Calculated properties

Formula	Symmetry	Case	Method	Result	expt.
Cd2Cl3I5Mg2	-	nanosheet, +4% biaxial strain in its plane	LDA	ionization potential (IP) 6.4 eV	-
ReS3SeW	P3m1, #156	-	PBE+D3(BJ)	mean atomic volume 18 Å³/atom	-
HO2Sc	Cmc2_1, #36	-	CHGNet 0.3.0+D3(BJ) (machine-learned potential)	mean atomic volume 10 Å³/atom	-
MgMnOS	Cm	+3.6% uniaxial strain along [100]	CHGNet 0.3.0 (machine-learned potential)	mean atomic volume 15 Å³/atom	-
ZrSi2GeO8	P-1	at 12 GPa	PBEsol	mean atomic volume 9 Å³/atom	-
CCrS	Pmn2_1, #31	-1.5% uniaxial strain along [001]	PBEsol	mean atomic volume 11 Å³/atom	-
TiCo	Pm-3m	-	PBE	density of states within about 0.2 eV of the Fermi energy 0.939 states/eV per atom; Fermi velocity averaged over the Fermi surface 3.366 10⁵ m/s; electron spin polarization in an energy window around E_F 36.37 %; highest spin magnetic moment among all atomic sites 0.889 μ_B	-
BiGaGeS4	I-4m2, #119	-	PBE	mean atomic volume 22 Å³/atom	-
AsPPbZn	P3m1, #156	on the lattice of ZnSnPAs	PBEsol	Hill-averaged shear modulus G_H 23.35 GPa; Young's modulus (Voigt–Reuss–Hill average) 62.91 GPa; single-crystal elastic constant C11 115.1 GPa; single-crystal elastic constant C12 55.02 GPa; single-crystal elastic constant C13 35.97 GPa; single-crystal elastic constant C33 134.1 GPa	-
HfSe8Sn3	R-3m, #166	-	MACE-MPA-0 (machine-learned potential)	mean atomic volume 28 Å³/atom	-
LaFeBi	Pnma	-	PBE	calculated k-mesh bandgap (can be wider than the actual bandgap, values under 0.1 eV given as 0) 0.00 eV	-
SrBiCuS3	Cmcm	-	MACE-MPA-0 (machine-learned potential)	mean atomic volume 23 Å³/atom	-
NbFeCo3Cu3	P-4m2	-2.4% uniaxial strain along [001]	PBEsol	length of lattice vector a 3.611 Å; length of lattice vector c 7.031 Å; theoretical density 9.347 g/cm3; mean nearest-neighbour (NN) spacing 2.488 Å; shortest Nb–neighbor distance in the first coordination shell 2.554 Å; d_max from Nb to its first coordination shell 2.581 Å	-
Ru	Fm-3m, #225	-	PBE	mean atomic volume 14 Å³/atom	Ru (P63/mmc): volume 13.55 Å³/atom (diffraction)
FeIP	Pmn2_1, #31	-	HSE06	calculated VBM–CBM gap 1.3 eV	-
NiO2Sr	Cmcm, #63	spins alternating (001) planes	PBEsol	density of states within about 0.4 eV of the Fermi energy 0.455 states/eV per atom; highest spin magnetic moment among all atomic sites 0.084 μ_B; ΔE relative to the ferromagnetic (FM) start 13.71 meV per Ni atom	-